At the MS2 level, RuNb (P4/mmm) shows an average DOS within approximately ±0.2 eV of the Fermi level of 1.170 states/eV per atom and an average Fermi velocity of 4.600 10⁵ m/s.

At the PW91 level, Ag3Sb (Pm-3m) (under 10 GPa) shows an average DOS within approximately ±0.2 eV of the Fermi level of 0.271 states/eV per atom.

According to DFT-PBE, PtPdCo (I4mm) (in the CoPdNi lattice) has an average DOS within approximately ±0.2 eV of the Fermi level of 0.867 states/eV per atom, an average Fermi velocity of 4.251 10⁵ m/s, a spin polarization P close to the Fermi level of -55.22 % and a highest spin moment of any atom of 1.876 μ_B.

At the optB88-vdW level, ZnAgPt2 (Pmmm) shows an average DOS within approximately ±0.2 eV of the Fermi level of 0.342 states/eV per atom, an average Fermi velocity of 7.807 10⁵ m/s, a shear modulus (VRH average) of 36.91 GPa, an aggregate Young's modulus Y (VRH) of 102.8 GPa, a Poisson's ratio (Voigt–Reuss–Hill average) of 0.392 and a vL (polycrystal) of 3.745 km/s.

According to PBE+SOC, MoZrN2 (P-3m1) (under 2.5 GPa) (remark: doubtful) has an average DOS within approximately ±0.2 eV of the Fermi level of 0.312 states/eV per atom.

According to vdW-DF2, TaTiSeTe3 (P3m1) (in the WTaSeTe3 lattice) has an average DOS within approximately ±0.2 eV of the Fermi level of 0.756 states/eV per atom.

At the DFT (LDA) level, HgCdAsBr (P3m1) shows an average DOS within approximately ±0.2 eV of the Fermi level of 0.129 states/eV per atom.

At the DFT-r2SCAN level, hexagonal ReB2 (under 6 GPa) shows an average DOS within approximately ±0.2 eV of the Fermi level of 0.195 states/eV per atom and a m.p. of 2671 K. Measurements on ReB2 (P63/mmc) at ambient pressure find a melting point of 2673 K (thermal analysis).